Simulation summary

* As1 Nb1 P1 Ta1 (Imm2), +3% biaxial strain parallel to (010): GGA-PBEsol a-axis lattice constant 3.461 Å, unit-cell parameter b 3.296 Å, lattice parameter c 11.81 Å, density 9.364 g/cm3, mean NN distance 2.570 Å, shortest bond length from P to its first coordination sphere 2.551 Å
* Mo1 S4 Sn1, sheet, cell parameters taken from VSnS4: r²SCAN D(E) averaged from about 0.2 eV below to about 0.2 eV above E_F 0.379 states/eV per atom
* C12 Ge1 Sn1 (R3m): PET-OMat-S (machine-learned potential) E_f 0.85 eV per atom
* Cu2SiP2 (Pmmm), at 10 GPa: MACE-MPA-0 (machine-learned potential) (remark: doubtful: it relaxed to a cell whose proportions differ from the given one's by over 8%) mean atomic volume 13.9 Å³ per atom
* As4 C1 La4 Ti1 (P-6m2), external pressure of 2 GPa: GGA-PBEsol a-axis lattice constant 9.187 Å, lattice parameter c 4.116 Å, density 5.051 g/cm3, mean NN distance 2.460 Å, shortest bond length from La to its first coordination sphere 2.468 Å, maximum first-shell bond length around lanthanum 2.833 Å
* low kalsilite (KAlSiO4): mBJ calculated energy band gap 7.58 eV
* orthorhombic NaTaO3 (Pnma), -2% uniaxial strain along [001]: GGA-PBE mean atomic volume 12.0 Å³ per atom; vs lab value: unstrained NaTaO3 (Pnma): volume = 11.74 Å³/atom (diffraction)
* Cd1 Hg1 Se2 (P-4m2), external pressure of 1 GPa: B3LYP calculated energy band gap 1.06 eV
* sodium ferrite (C2/m): GGA-PBEsol maximum local spin moment 3.589 μB; vs lab value: NaFeO2 (β, Pna21): ordered moment = 4.2 μB (for Fe, 290 K)
* zinc-blende silver iodide, -1.5% biaxial strain parallel to (001): GGA-PBE mean atomic volume 36.1 Å³ per atom; vs lab value: unstrained AgI (F-43m): volume = 34.31 Å³/atom (diffraction)
* Ge4 Ta1 W1 (Cmmm): GGA-PBE mean atomic volume 16.0 Å³ per atom
* spinel cadmium indium sulfide: HSE06@PBE calculated energy band gap 1.91 eV; vs lab value: band gap = 2.3 eV (spinel)
* As4 Ga3 In1 (P-43m), -1.2% biaxial strain parallel to (001): PBE+D3 calculated E_g (direct) 0.191 eV; vs lab value: In0.25Ga0.75As (alloy, F-43m): band gap = 1.18 eV (film, strained on GaAs, optical measurement)
* cobalt (Im-3m): MEAM (force field) (remark: doubtful: the cell is unstable against strain in DFT) longitudinal sound velocity v_l (polycrystalline) 5.849 km/s, isotropic aggregate V_S 2.993 km/s, Debye temperature derived from elastic moduli 448.0 K; vs lab value: Co (P63/mmc): longitudinal speed of sound = 5.732 km/s, transverse speed of sound = 3000 m/s; Co (α): Debye temperature = 445 K
* tin carbide (P6_3mc), external pressure of 12 GPa: GGA-PBEsol mean atomic volume 14.8 Å³ per atom
* C8 Nb1 Si7 (P3m1), +1.5% biaxial strain parallel to (0001): GFN1-xTB (tight binding) D(E) averaged from about 0.4 eV below to about 0.4 eV above E_F 0.199 states/eV per atom
* Ba3 O5 Ti1 (I4/mcm): GGA-PBE mean atomic volume 18.2 Å³ per atom
* La1 Ru3 Si2 (P6/mmm), -1.5% axial strain in the [0001] direction: GGA-PBE mean transverse strain ε_trans 0.739 %
* Al2AsSb (Cm): GGA-PBEsol D(E) averaged from about 0.2 eV below to about 0.2 eV above E_F 0.363 states/eV per atom
* K2NiF4-type La2NiO4: vdW-DF2 D(E) averaged from about 0.2 eV below to about 0.2 eV above E_F 0.293 states/eV per atom, spin polarisation near the Fermi level -48.93 %, maximum local spin moment 0.872 μB; vs lab value: La2NiO4 (P42/ncm): ordered moment = 1.7 μB (for Ni, roughly)
* Co2 Ru2 Ta1 Ti1 (Imm2): WC D(E) averaged from about 0.2 eV below to about 0.2 eV above E_F 1.197 states/eV per atom
* Al3 N6 Sc2 Y1 (Cm): DFT-LDA CBM effective mass 0.33 m_0
* sodium oxide (P6_3/mmc), external pressure of 0.5 GPa: PBE0+D4 calculated energy band gap 3.65 eV
* Ge2 S1 Se1, sheet: HSE06@PBE EA 3.01 eV
* Cd3 Hg3 S5 Se1 (P3m1), -1% biaxial strain parallel to (0001): r²SCAN strain component in the direction normal to (0001) 0.935 %
* Tl4SnS4 (P-43m): GGA-PBE E_f -0.32 eV per atom
* Hf2ZrAl (Pmm2), +0.8% biaxial strain in the (010) plane: GGA-PBE D(E) averaged from about 0.2 eV below to about 0.2 eV above E_F 0.879 states/eV per atom, average electron speed at the Fermi level 2.682 10⁵ m/s, strain energy E_s 1.356 meV/atom, average in-plane stress (tensile positive) 1.281 GPa
* rutile SnO2 (P42/mnm), +2.4% biaxial strain in the (110) plane: SevenNet-l3i5 (machine-learned potential) strain energy E_s 19.09 meV/atom, average in-plane stress (tensile positive) 9.619 GPa
* PdNi3 (Fm-3m): GGA-PBE (remark: doubtful: the cell is unstable against strain in DFT) C11 135.5 GPa, C12 198.8 GPa, C44 113.3 GPa
* C1 Ru3 Zr1 (Pm-3m), external pressure of 4 GPa: PBE+rVV10L D(E) averaged from about 0.2 eV below to about 0.2 eV above E_F 0.298 states/eV per atom
* Ca1 Mg1 S2 (P4/mmm), cell parameters taken from SrMgS2: DFT-LDA calculated energy band gap 1.78 eV
* GaAlPAs (R3m): GGA-PBEsol mean atomic volume 21.5 Å³ per atom